Ag1 Mn1 O4 (Cmcm) by DFT-r2SCAN => formation energy per atom -1.00 eV/atom
Cs2 S3 (Cmc21) by the RPA on the volume (on PBEsol's orbitals) => V_RPA 34.01 Å3/atom; vs experimental value: volume 34.21 Å³/atom (diffraction)
K2 Li4 O3 (P4/nmm) by DFT-r2SCAN => calculated VBM–CBM gap 3.63 eV
Cu3 S3 Sc1 (P63/mmc) by DFT-HSE06 => magnetization M 0.02 μB per atom
LiFeP (P4/nmm) by DFT-PBE => formation energy per atom -0.67 eV/atom
Sr2CoCrO5 (Ima2) by r2SCAN+U => crystal density 5.13 g/cm3
Th2Os2In (P4/mbm) by DFT-r2SCAN => magnetization M 0.00 μB per atom
Be1 Ni8 Si4 Th1 (Ima2) by DFT-r2SCAN => formation energy per atom -0.61 eV/atom